Formula & Space group & System & Functional & Remark & Result & lab value \\
\hline
Ta2NbVS8 & Pmm2 & - & r2SCAN+SOC & - & density of states within about 0.4 eV of the Fermi level 0.414 states/eV per atom; largest spin moment on one atom 1.386 μB; largest orbital moment on one atom, in size 0.013 μB & - \\
Cu2ZnSiSe2Te2 & C2 & - & DFT (PBEsol) & - & calculated band gap 0.34 eV & - \\
B2 CoGa & - & (111) in-plane biaxial strain of +3%, no out-of-plane cell relaxation & DFT (LDA) & - & lowest optical phonon at the zone centre (negative if imaginary) 205.2 cm⁻¹ & - \\
Y6In2GaP3 & C2/m & - & N12 & - & density of states within about 0.4 eV of the Fermi level 0.494 states/eV per atom; energy of mixing from Y2InP and Y2GaP in the R-3m structure 12.38 meV/atom & - \\
Sc3CoNiPt & I4/mmm & - & DFT (PBEsol) & - & energy of formation -0.70 eV per atom & - \\
NiAl2 & Immm & - & r2SCAN+rVV10 & - & energy of formation -0.40 eV per atom & - \\
ZrPt2Se5Te & Cm & - & HSE06+D3(BJ) & - & calculated band gap 0.54 eV & - \\
Sr2ZnIn3 & Cm & - & MACE-MPA-0 (machine-learned potential) & without LO-TO splitting & top optical phonon 138 cm⁻¹ & - \\
CaGaAsO & P63mc & with the lattice vectors of CaAlAsO & DFT (r2SCAN) & - & mean distance to the nearest neighbour 2.119 Å; mean distance from the Ga site to its first shell of neighbours 1.861 Å & - \\
LaHgHfAs3 & P21/m & - & PET-OMat-S (machine-learned potential) & - & volume 23.6 Å³ per atom & - \\
Ba2V3O9 & P21 & - & DFT (r2SCAN) & without LO-TO splitting & top optical phonon 948 cm⁻¹ & - \\
Ga2AlBN4 & P3m1 & - & r2SCAN+SOC & - & mean electron mass 0.30 electron masses & - \\
zinc-blende ZnSe & F-43m & -1% biaxial strain parallel to (110) & DFT (r2SCAN) & - & mean lattice thermal conductivity at 300 K 20.95 W/(m K); mean lattice thermal conductivity at 300 K with a single isotope of each element 22.21 W/(m K) & unstrained ZnSe (cubic, F-43m): thermal conductivity = 18 W/(m K) (single crystal) \\
Cu4PtAl5 & P4/mmm & - & PET-MAD-S 1.6 (machine-learned potential) & - & energy of formation -0.35 eV per atom & - \\
MnZnSe2 & P-4m2 & - & DFT (LDA) & not the ground state & largest spin moment on one atom 4.495 μB & - \\
BeCuAgGeSe4 & I-4 & - & PET-OMat-S (machine-learned potential) & - & volume 22.3 Å³ per atom & - \\
BaMgAg & P4/nmm & - & HSE12s & - & density of states within about 0.4 eV of the Fermi level 0.710 states/eV per atom & - \\
TaRuNi4 & F-43m & - & DFT (r2SCAN) & - & density of states within about 0.2 eV of the Fermi level 0.941 states/eV per atom; spin polarisation near the Fermi level -26.25 %; largest spin moment on one atom 0.633 μB & - \\
TaPtAl & F-43m & - & DFT (PBEsol) & without LO-TO splitting & top optical phonon 291 cm⁻¹ & - \\
SiGe2 & Cm & - & DFT (r2SCAN) & - & lattice constant a 6.843 Å; lattice constant b 11.85 Å; lattice constant c 3.950 Å; density 4.402 g/cm³; mean distance to the nearest neighbour 2.408 Å; mean distance from Si to its 4 nearest neighbours 2.404 Å & - \\
Ga2Al3P3As2 & Imm2 & - & GFN1-xTB (tight binding) & - & elastic Debye temperature 374.2 K & - \\
TaFeIrAl & F-43m & - & DFT (LDA) & - & net moment 0.24 μB per atom & - \\
BaAu4Sb & F-43m & - & DFT (PBEsol) & - & bulk modulus 99 GPa & - \\
WZ indium monophosphide & - & - & DFT (PBEsol) & - & shear modulus (Hill average) 31.94 GPa; Young's modulus (Hill average) 82.61 GPa; energy relative to the zinc blende structure 4.93 meV/atom; Poisson's ratio (Hill average) 0.293; Vickers hardness (empirical estimate) 4.823 GPa & InP (F-43m): shear modulus = 33 GPa, Young's modulus = 95 GPa (polycrystal), Poisson's ratio = 0.292 (isotropic average of measured elastic constants), microindentation hardness = 4.1 GPa \\